Calculations on rhombohedral GeSe [R3m] with LDA yield a theoretical smallest direct gap of 0.387 eV. In the lab, GeSe (Pnma) shows a smallest direct gap of 1.15 eV (single crystal, room-temperature absorption).

With r2SCAN, we obtain for ordered Al0.75In0.25N [Cm] (-0.75% uniaxial strain parallel to [010]) a theoretical smallest direct gap of 2.736 eV.

With HSE06@PBE, we obtain for CsCl [Pm-3m] a theoretical smallest direct gap of 6.535 eV. When it is measured, the band gap is 8.3 eV.

With PBE, we obtain for Cu2BiSbS4 [P2_1/m] (+1.2% uniaxial strain parallel to [010]) a theoretical smallest direct gap of 0.702 eV.

With HSE06@PBE, we obtain for a two-dimensional (2D) nanosheet of Al2PBr a theoretical smallest direct gap of 2.319 eV.

With PBE0, we obtain for Sc2YGaN4 [Pmmm] a theoretical smallest direct gap of 2.353 eV.

Calculations on ordered Sc0.25Ga0.25Al0.5N [P4mm] (-3% uniaxial strain parallel to [100]) with HSE06 yield a theoretical smallest direct gap of 1.745 eV.

Calculations on brookite TiO2 (under biaxial strain of +1.5% in the (100) plane) with GFN1-xTB (tight binding) yield a theoretical smallest direct gap of 2.123 eV. Experiment gives unstrained TiO2 (brookite, Pbca) a band gap of 3.0 eV.

With HSEsol, we obtain for Zn6SSe5 [P3m1] a theoretical smallest direct gap of 2.449 eV.

With HSE06@PBE, we obtain for ordered Mg0.5Cd0.25Zn0.25O [C2/m] a theoretical smallest direct gap of 3.880 eV.

With HSE06, we obtain for Cs2AuScCl6 [P-3m1] a theoretical smallest direct gap of 3.658 eV.

With HSE06@PBE, we obtain for GeSiO4 [P321] (at 6 GPa) a theoretical smallest direct gap of 6.264 eV.

With HSE06, we obtain for ordered PbS0.5Se0.5 [P4/nmm] (under biaxial strain of +0.75% in the (001) plane) a theoretical smallest direct gap of 0.896 eV. Experiment gives unstrained PbS0.5Se0.5 (alloy, Fm-3m) a band gap of 0.33 eV (300 K).

With r2SCAN, we obtain for CuAu-ordered In0.5Ga0.5Sb (remark: doubtful: the gap is so narrow that the bands may be crossed or inverted) a theoretical smallest direct gap of 0.080 eV. As measured, In0.5Ga0.5Sb (alloy, F-43m) has a band gap of 0.43 eV.

Calculations on ordered Hf0.5Zr0.5O2 [P-4m2] with GW (G0W0 from PBE) yield a theoretical smallest direct gap of 6.026 eV.

With PBE, we obtain for NaLaTi2O6 [Amm2] (under biaxial strain of +2.4% in the (010) plane) a theoretical smallest direct gap of 2.304 eV.

Calculations on CaCdZnSe3 [P3m1] with PBEsol yield a theoretical smallest direct gap of 0.928 eV.

With HSEsol, we obtain for In3GaP4 [P-43m] a theoretical smallest direct gap of 1.364 eV. Measurements on In0.75Ga0.25P (P63mc) find a band gap of 1.6 eV (nanostructure, 10 K, photoluminescence assigned to band-to-band emission).

With HSEsol, we obtain for Al2NP [P3m1] (at 4.5 GPa) a theoretical smallest direct gap of 0.200 eV.

Calculations on ordered Ge2.5Si0.5N4 [R-3m] with WC yield a theoretical smallest direct gap of 2.120 eV.

Calculations on BiNbI8 [C2/m] with HSE03 yield a theoretical smallest direct gap of 0.556 eV.

Calculations on zinc-blende AlAs [F-43m] (at 2 GPa) with PBE yield a theoretical smallest direct gap of 1.984 eV. Experimentally, AlAs (zincblende, F-43m) at ambient pressure has a smallest direct gap of 3.02 eV (300 K, earlier measurement quoted from literature).

Calculations on ZrGeSi2O8 [P2/m] with HSE06@PBE yield a theoretical smallest direct gap of 3.443 eV.

With LDA, we obtain for α-SnS [Pnma] (under biaxial strain of +1.5% in the (100) plane) (remark: doubtful) a theoretical smallest direct gap of 0.940 eV. Measurements on unstrained SnS (orthorhombic alpha, Pnma) find a smallest direct gap of 1.5 eV.

With WC, we obtain for ordered W0.5Mo0.5Se1.75Te0.25 [P3m1] (under biaxial strain of -4.5% in the (0001) plane) a theoretical smallest direct gap of 0.928 eV.

With HSE06@PBE, we obtain for Pb2P2S7 [C2] (+1% uniaxial strain parallel to [001]) a theoretical smallest direct gap of 2.757 eV.

Calculations on akimotoite (MgSiO3) [R-3] with HSE06@PBE yield a theoretical smallest direct gap of 8.227 eV. As measured, MgSiO3 (enstatite, Pbca) has a band gap of 8.8 eV (300 K, normal-incidence specular reflectance).

Calculations on Ga2AlPAs2 [I-4m2] with PBEsol yield a theoretical smallest direct gap of 1.000 eV.

Calculations on Rb4GaVF12 [P-3m1] (+3% uniaxial strain along [0001]) with HSE06 yield a theoretical smallest direct gap of 2.885 eV.

Calculations on Li2ClF [P4/mmm] (-1.5% uniaxial strain along [100]) with HSE06@PBE yield a theoretical smallest direct gap of 7.843 eV.

With PBE, we obtain for CuInW2O8 [P2] (-1% uniaxial strain parallel to [001]) a theoretical smallest direct gap of 0.673 eV.

Calculations on BiYO2Te [I4mm] with HSE06@PBE yield a theoretical smallest direct gap of 2.264 eV.